DFT results

| Crystal | Space group | System | Method | Remark | Magnetization M [μB/atom] | observed |
|---|---|---|---|---|---|---|
| tetragonal WVN₂Se₂ | P4/mmm, No. 123 | - | DFT-r2SCAN | - | 0.28 | - |
| rhombohedral Bi₂YGd | R3̄m, No. 166 | lattice fixed to that of GdYSb₂ | DFT-PBEsol | - | 1.74 | - |
| NiPt | R-3m | - | DFT-r2SCAN | - | 0.55 | Ni0.5Pt0.5 (alloy, Fm-3m): saturation moment per atom 0.22 μB (average moment per atom) |
| tetragonal V₂CaNa₂O₇ | I4/mmm, No. 139 | - | PBE+U | - | 0.00 | - |
| monoclinic NiNa₂F₅ | C2/m, No. 12 | - | DFT-r2SCAN | - | 0.00 | - |
| tetragonal CuCoNb₂ | P4/mmm, No. 123 | - | DFT-PBE | - | 0.43 | - |
| monoclinic NiFe₃B₄ | Pm, No. 6 | (010) biaxial strain, ε = +2.4% | WC | - | 0.34 | - |
| VAg3 | Pm-3m | +0.5% uniaxial strain along [111] | PW91 | - | 0.87 | - |
| rhombohedral MnCdSSe | R3m, No. 160 | (0001) biaxial strain, ε = +2% | DFT-PBEsol | - | 0.00 | - |
| monoclinic InCo₃Ca₃ | Pm, No. 6 | - | DFT-PBE | - | 0.33 | - |
| trigonal MnTiSr₂Te₆ | P3̄m1, No. 164 | - | DFT-PBE | - | 0.33 | - |
| orthorhombic Hf₂FeKO₆ | Pmmm, No. 47 | - | DFT-PBE | - | 0.37 | - |
| rhombohedral Mn₂Te₃ | R3̄, No. 148 | - | AM05 | - | 0.00 | - |
| tetragonal ZnFeTe₂ | P4̄m2, No. 115 | +3.6% [110] uniaxial strain | rev-vdW-DF2 | - | 0.00 | - |
| NaVOH3 | P-1 | - | DFT-PBE | not the ground state | 0.17 | - |
| tetragonal TiScLa₂O₆ | P4/mmm, No. 123 | under an applied pressure of 4.5 GPa | DFT-r2SCAN | doubtful | 0.09 | - |
| PtFe5 | C2/m | on the lattice of PtNi5 | DFT-PBE | - | 2.11 | - |
| rhombohedral NiCoHf₂Si₂ | R3m, No. 160 | +0.5% [0001] uniaxial strain | revTPSS | - | 0.15 | - |
| hexagonal ordered Ti₀.₅Zr₀.₅N | P6̄m2, No. 187 | - | DFT-PBEsol | - | 0.12 | - |
| monoclinic FeLiS₂ | C2/m, No. 12 | - | DFT-PBE | - | 0.00 | - |
| FeCoB2 | Pmn21 | -1.5% biaxial strain in the (010) plane | revPBE | - | 0.30 | - |
| monoclinic NiCo₅ | P2/m, No. 10 | +1.5% equibiaxial strain in (001), other strain components zero | DFT-PBEsol | - | 1.47 | - |
| trigonal Ni₃MgSi₂O₈ | P3̄m1, No. 164 | - | DFT-r2SCAN | - | 0.00 | - |
| orthorhombic Mn₂PbSeTe₂ | Imm2, No. 44 | lattice fixed to that of PbMg₂SeTe₂ | DFT-r2SCAN | - | 1.67 | - |